compound  space group  functional  remark  result  experimental value
tetragonal CdSnO2  P4/mmm  DFT (PBEsol)  -  density 7.553 g/cm³; mean distance to the nearest neighbour 2.419 Å; lattice constant a 3.458 Å; lattice constant c 4.837 Å; mean distance from the Sn site to its 6 nearest neighbours 2.436 Å  -
hexagonal Fe6AgNi  P-6m2  DFT (PBEsol)  -  density 9.163 g/cm³; mean distance to the nearest neighbour 2.434 Å; lattice constant a 5.089 Å; lattice constant c 4.053 Å; mean distance from the Fe site to its 12 nearest neighbours 2.517 Å  -
tetragonal PdMnSb  I-4m2  DFT (PBE)  not the ground state  density 7.753 g/cm³; mean distance to the nearest neighbour 2.701 Å; lattice constant a 4.439 Å; lattice constant c 6.155 Å; mean distance from the Pd site to its 8 nearest neighbours 2.701 Å  -
WMoAs2I2  P-6m2  rev-vdW-DF2  -  density 8.864 g/cm³; mean distance to the nearest neighbour 2.686 Å; lattice constant a 3.384 Å; lattice constant c 12.91 Å; mean distance from the As site to its 3 nearest neighbours 2.558 Å  -
monoclinic TaMoRe2  P2/m  DFT (PBE)  -  density 16.98 g/cm³; mean distance to the nearest neighbour 2.717 Å; lattice constant a 2.759 Å; lattice constant b 4.466 Å; lattice constant c 5.232 Å; β of the conventional cell 100.0 °  -
rocksalt HfC  Fm-3m  DFT (PBEsol)  -  density 12.91 g/cm³; mean distance to the nearest neighbour 2.305 Å; lattice constant a 4.611 Å; mean distance from the Hf site to its 6 nearest neighbours 2.305 Å  density 12.7 g/cm³ (ceramic, 298 K), a = 4.639 Å (NaCl type)
Y3LiAg2Mg3  Amm2  r2SCAN meta-GGA  -  density 4.279 g/cm³; mean distance to the nearest neighbour 2.920 Å; lattice constant a 4.984 Å; lattice constant b 12.01 Å; lattice constant c 7.291 Å; mean distance from the Li site to its 8 nearest neighbours 3.089 Å  -
tetragonal ordered Ba0.5Sr0.5HfO3  P4/mmm  DFT (PBEsol)  -  density 8.019 g/cm³; mean distance to the nearest neighbour 2.224 Å; lattice constant a 4.125 Å; lattice constant c 8.249 Å; mean distance from the Hf site to its 6 nearest neighbours 2.063 Å  -
HfOs  Pm-3m  DFT (PBEsol)  -  density 18.33 g/cm³; mean distance to the nearest neighbour 2.789 Å; lattice constant a 3.221 Å; mean distance from the Os site to its 8 nearest neighbours 2.789 Å  a = 3.239 Å (diffraction)
trigonal AlBN2  P3m1  DFT (PBEsol)  -  density 3.327 g/cm³; mean distance to the nearest neighbour 1.641 Å; lattice constant a 2.851 Å; lattice constant c 4.665 Å; mean distance from the B site to its 4 nearest neighbours 1.676 Å  -
tetragonal ZnSn3O4  P4mm  rev-vdW-DF2  -  density 5.693 g/cm³; mean distance to the nearest neighbour 2.157 Å; lattice constant a 3.869 Å; lattice constant c 9.461 Å; mean distance from the Zn site to its 4 nearest neighbours 2.008 Å  -
beta-Si3N4  P63/m  DFT-LDA  -  density 3.239 g/cm³; mean distance to the nearest neighbour 1.725 Å; lattice constant a 7.577 Å; lattice constant c 2.893 Å; shortest distance from Si to another atom 1.722 Å  density 3.1 g/cm³ (β, ceramic, hot-pressed), a = 7.604, c = 2.908 Å (β)